crystal; space group; system; observed; theory; computed E_g [eV]
beryllium silicon nitride (BeSiN2); No. 29; -; -; HSE06 hybrid DFT; 5.8
RaAl2Se4; No. 97; -; -; DD-RSH-CAM with spin-orbit coupling; 4.8
Si2O3Cl2; P321; -; -; HSE06 hybrid DFT; 7.3
AlSiTe3; P-31m; -; -; HSE06 hybrid DFT; 1.8
MnAl2Te4; I-42m; -; -; r2SCANh; 2.2
NaAlSi3O8; P-4; -; -; HSE06 hybrid DFT; 7.0
LiScS2; Cm; -; -; HSE06 hybrid DFT; 1.9
RbLiCd3S4; No. 160; -; -; an optimally tuned hybrid with spin-orbit coupling; 3.3
CsLuOF2; No. 123; -; -; HSE06 hybrid DFT; 5.2
Tl2CdGeSe4; I-42m; start: r²SCAN; band gap 1.52 eV (polycrystal, 300 K, optical absorption); GW (G0W0@r2SCAN); 1.6
Hf2Sn3O10; No. 12; -; -; HSE06 hybrid DFT; 4.9
LiAgFe2Te4; No. 6; -; -; HSE06 hybrid DFT; 1.2
tantalum dioxyfluoride (TaO2F); No. 62; -; TaO2F (perovskite-type with empty A site, Pm-3m): band gap 4.1 eV (powder, diffuse reflectance); HSE06 hybrid DFT; 4.0
LiYSn; No. 216; -; -; r2SCAN meta-GGA; 1.0
Pb2ThXeO4; No. 123; -; -; HSE06 hybrid DFT; 3.1
LaEu2UN4; No. 42; -; -; r2SCAN meta-GGA; 0.0